r²SCAN run on Ti4Hf3C2N5 (R3m, No. 160) finished: density of states N(E) averaged over approximately EF ± 0.4 eV = 0.327 states/eV per atom
PBEsol run on La4YSn3 (I4/mcm), (101) surface, 8.3 Å film finished: E_surf = 1.0 J m⁻²
r²SCAN run on cubic hafnium pyrovanadate (Pa-3, No. 205), zirconium incorporated on the vanadium sublattice, 1 in 8 finished: a = 8.933 Å, average nearest-neighbor distance at the 4-coordinate dopant site = 1.940 Å, volumetric strain based on volume per atom = 2.043 %
r²SCAN run on Gd3BiO7 (Cmcm), neutral Gd vacancy (8-fold site), 44-atom cell finished: total magnetization of the cell = 74 Bohr magnetons, largest single-site spin moment (m_max) = 6.753 Bohr magnetons
LDA run on GeSiO4 (P-42_1m, No. 113), (001) surface plane, 16.7 Å film finished: IP = 6.6 eV
HSE06 run on BaZnOS (P3m1), (11-20) surface, 8.0 Å film finished: IP = 5.1 eV
r²SCAN run on PdMg2 (I4_1/amd, No. 141), neutral missing palladium atom, 48-atom cell finished: avg. 1NN radial relaxation around the defect (+ outward, − inward) = 0.018 Å, maximum host-atom displacement Δr_max = 0.212 Å
PBEsol+DMFT run on cubic spinel Rh2CuO4 (remark: doubtful: differences from other cells or methods may come from unequal k-meshes, smearings or other settings) finished: maximum long-time d-shell magnetic moment in the paramagnetic phase = 0.003 Bohr magnetons, maximum equal-time d-shell moment = 0.197 Bohr magnetons
r²SCAN run on Zr3PbO7 (P2_1/m, No. 11) finished: calculated largest energy gap near the Fermi level = 3.534 eV, calculated E_gap (HOMO-LUMO) = 3.534 eV
SCAN+rVV10 run on KBrF4 (potassium tetrafluorobromate) (I4/mcm, No. 140), chlorine incorporated on the fluorine sublattice, 1 in 16 finished: calculated largest energy gap near the Fermi level = 3.475 eV, calculated E_gap (HOMO-LUMO) = 3.475 eV
HSE03 run on PtCo2 (Pnma, No. 62), (100) surface plane, 7.7 Å film finished: calculated bandgap energy = 0.0 eV
BEEF-vdW run on In3CuAu12 (P4/mmm, No. 123), neutral indium on the gold site (site 1 of 5), 32-atom cell, from the pure elements (remark: doubtful: it includes the strain energy of another functional's geometry) finished: energy of formation = 0.0 eV
PBEsol run on SnCu2P2 (P-3m1, No. 164), (11-20) surface plane, 3.8 Å film finished: vacuum work function = 4.3 eV
r²SCAN run on Sr2TeBr2 (R-3m, No. 166), isolated sheet, 3 layers (remark: doubtful: the result may owe much to the strain of another method's geometry) finished: calculated bandgap energy = 3.3 eV
HSEsol run on PbCa2Br6, neutral missing bromine atom (next to 1 Ca and 2 Pb) in a sheet, 27-atom cell finished: calculated largest energy gap near the Fermi level = 2.298 eV, calculated E_gap (HOMO-LUMO) = 1.065 eV, total magnetization of the cell = 1 Bohr magnetons, largest single-site spin moment (m_max) = 0.156 Bohr magnetons
vdW-DF-cx run on ZrSe (Cmcm, No. 63) finished: formation energy per atom = -1.4 eV per atom
HSE06 run on FeK2GeTe4 (I-42m, No. 121), silver incorporated on the iron sublattice, 1 in 4 finished: total magnetization of the cell = 13 Bohr magnetons, largest single-site spin moment (m_max) = 3.873 Bohr magnetons
LDA run on tetragonal scheelite bismuth vanadate finished: formation energy per atom = -2.3 eV per atom
r2SCAN+SOC run on NbHf2TiC4 (R3m, No. 160), (11-20) surface plane, 8.0 Å film finished: density of states N(E) averaged over approximately EF ± 0.2 eV = 0.287 states/eV per atom
LDA run on In5Ag2 (I4/mmm, No. 139), germanium incorporated on the indium sublattice (site 2 of 3), 1 in 25 (remark: doubtful: it includes the strain energy of another functional's geometry) finished: energy of substitution = 0.4 eV
HSE06 run on ScRbSe2O6 (P6_3mc, No. 186), neutral missing oxygen atom (3-fold site), 40-atom cell finished: calculated largest energy gap near the Fermi level = 3.413 eV, calculated E_gap (HOMO-LUMO) = 3.413 eV [measured: undoped ScRbSe2O6 (P63mc): optical gap = 4.9 eV (298 K, UV-vis diffuse reflectance)]
optPBE-vdW run on MoW5S3Te9 (P3), close pair (remark: doubtful: it includes the strain energy of another functional's geometry) finished: E_int of the pair (< 0 for attraction) = 0.008 eV
HSE06+D3 run on BiSbSSeTe (Pm, No. 6) finished: ⟨dNN⟩ for Sb = 2.602 Å, ⟨dNN⟩ for Bi = 2.732 Å
r2SCAN+rVV10 run on Tl4ZrSe4 (C2/m), sheet, 1 layer finished: IP = 4.8 eV